Q: What does PBEsol give for Fe13In3 [Amm2]?
A: The mean atomic volume is 12.7 Å³/atom.

Task: estimate the r2SCAN result for Y3Ga2Ge2 [C2/m].
Answer: mean atomic volume 22.1 Å³/atom

Q: What does r2SCAN give for V6MoSi [Pm-3]?
A: The mean atomic volume is 13.4 Å³/atom.

Q: What does PET-OMat-S+D3(BJ) (machine-learned potential) give for CaAu2SiSe4 [I222]?
A: The mean atomic volume is 24.6 Å³/atom.

Q: What does r2SCAN give for Mg4Rh5Ge [P4/mmm]?
A: The mean atomic volume is 14.5 Å³/atom.

Q: What does r2SCAN give for Cs3Au2Br [P4/mmm]?
A: The mean atomic volume is 39.8 Å³/atom.

Q: What does PBEsol give for SrCuCrAs2 [I-4m2]?
A: The mean atomic volume is 19.4 Å³/atom.

Task: estimate the PBEsol result for AlGeO3 [P-31m].
Answer: mean atomic volume 11.7 Å³/atom

Task: estimate the PBEsol result for Ba2Pd4As2BiSb [Cmcm] (remark: doubtful: it relaxed to a cell whose proportions differ from the given one's by over 8%).
Answer: mean atomic volume 22.7 Å³/atom

Task: estimate the r2SCAN result for Rh2Al2Ge [P-3m1].
Answer: mean atomic volume 15.3 Å³/atom

Q: What does SevenNet-l3i5 (machine-learned potential) give for monoclinic yttrium oxide [C2/m]?
A: The mean atomic volume is 14.2 Å³/atom.
Experiment gives Y2O3 (Ia-3) a volume of 14.91 Å³/atom (diffraction).

Q: What does PBEsol give for HfSi3Ge3C7 [Cm]?
A: The mean atomic volume is 11.7 Å³/atom.